{"compound": "intermetallic TiMn2Fe5", "space_group": "#139", "method": "DFT (LDA)", "density of states within about 0.2 eV of the Fermi level [states/eV per atom]": 1.230, "spin polarisation near the Fermi level [%]": -22.33, "largest spin moment on one atom [μB]": 0.830}
{"compound": "y-Y2Si2O7", "system": "-1% (010) biaxial strain", "method": "DFT-HSE06", "computed smallest direct gap [eV]": 7.245}
{"compound": "V5S4Se6", "space_group": "#156", "system": "uniaxially strained by -1.2% along [1-100]", "method": "r²SCAN+D3(BJ)", "density of states within about 0.4 eV of the Fermi level [states/eV per atom]": 0.629, "energy relative to the unstrained cell [meV/atom]": 1.269, "uniaxial stress, positive in tension [GPa]": -1.880}
{"compound": "zirconium nickel silicide Zr4NiSi4", "space_group": "#12", "method": "PET-OMat-S (machine-learned potential)", "shear modulus (Hill average) [GPa]": 92.88, "Young's modulus (Hill average) [GPa]": 228.1, "Poisson's ratio (Hill average)": 0.228, "longitudinal speed of sound in a polycrystal [km/s]": 6.697, "transverse speed of sound in a polycrystal [km/s]": 3.976, "elastic Debye temperature [K]": 511.5}
{"compound": "Pd2AsTe3", "space_group": "#164", "method": "PET-OMat-S (machine-learned potential)", "energy of formation [eV/atom]": -0.3}
{"compound": "Zr6NO", "space_group": "#148", "method": "DFT-PBEsol", "volume [Å³/atom]": 18}
{"compound": "half-Heusler BiPtTb", "system": "lattice parameters set to TbPtSb values", "method": "DFT-HSE06", "net moment [μB/atom]": 2.0}
{"compound": "NbTi2SSe5", "space_group": "P3m1", "system": "+3% biaxial strain in the (0001) plane", "method": "r²SCAN+rVV10", "computed band gap [eV]": 0.0}
{"compound": "intermetallic Mg4Ta2Pd3Pt3", "space_group": "#123", "method": "HSE12s", "density of states within about 0.4 eV of the Fermi level [states/eV per atom]": 0.355}
{"compound": "C8H14O4", "space_group": "#1", "method": "MN12-SX", "computed band gap [eV]": 6.7}
{"compound": "magnesium indium selenide MgIn2Se4", "space_group": "#111", "method": "MACE-MPA-0+D3(BJ) (machine-learned potential)", "energy of formation [eV/atom]": -0.7}
{"compound": "InGeSb", "space_group": "#8", "method": "PET-OMat-S (machine-learned potential)", "shear modulus (Hill average) [GPa]": 15.46, "Young's modulus (Hill average) [GPa]": 41.24, "Poisson's ratio (Hill average)": 0.334, "longitudinal speed of sound in a polycrystal [km/s]": 3.058, "transverse speed of sound in a polycrystal [km/s]": 1.526, "elastic Debye temperature [K]": 172.5}
{"compound": "AlB2-type MnB2", "space_group": "P6/mmm", "method": "DFT-r2SCAN", "remark": "not the ground state", "bulk modulus [GPa]": 142, "measured": "bulk modulus = 169.9 GPa (powder, X-ray diffraction in a diamond anvil cell)"}
{"compound": "CsCl-type YSb", "method": "MS2", "computed band gap [eV]": 0.0}
{"compound": "V3S3Se2Te", "space_group": "P3m1", "method": "optPBE-vdW", "density of states within about 0.2 eV of the Fermi level [states/eV per atom]": 0.506, "spin polarisation near the Fermi level [%]": -40.67, "largest spin moment on one atom [μB]": 0.905}
{"compound": "intermetallic V3Mn2Al", "space_group": "#123", "method": "DFT-r2SCAN", "density of states within about 0.2 eV of the Fermi level [states/eV per atom]": 0.810}
{"compound": "Sc2H2FBr3", "space_group": "#156", "system": "+4.5% [11-20]/[0001] shear strain", "method": "evGW@r²SCAN", "computed smallest direct gap [eV]": 5.932}
{"compound": "TiCrN", "space_group": "P4/nmm", "method": "DFT-HSE06", "lowest optical phonon at the zone centre (negative if imaginary) [cm⁻¹]": 190.5}
{"compound": "potassium barium iridium oxide K2BaIrO4", "space_group": "#119", "system": "+2% biaxial (001) strain at constant perpendicular cell length", "method": "DFT-PBEsol", "largest spin moment on one atom [μB]": 1.117, "mean in-plane stress, positive in tension [GPa]": 3.582}
{"compound": "Ni7Al", "space_group": "I4/mmm", "method": "DFT-HSE06", "computed band gap [eV]": 0.0}
{"compound": "Zr3S2Se2Te2", "space_group": "#156", "system": "P3m1 chemical order, 17% hetero-pairs", "method": "HSE06+D3(BJ)", "remark": "doubtful: it includes the strain energy of another functional's geometry", "energy of formation [eV/atom]": -1.5}
{"compound": "V2OH2F2", "space_group": "C2/c", "system": "+3.6% shear strain between [010] and [001]", "method": "DFT-PBEsol", "net moment [μB/atom]": 0.6}
{"compound": "vanadium cobalt iridium silicide V2CoIrSi2", "space_group": "#115", "system": "uniaxially strained by +1% along [110]", "method": "B1WC", "computed smallest direct gap [eV]": 1.276}
{"compound": "K2TaAlO6", "space_group": "P4/mmm", "system": "P4/mmm order with 33% unlike pairs", "method": "MACE-MPA-0 (machine-learned potential)", "energy relative to the Fm-3m order [meV/atom]": 23.02}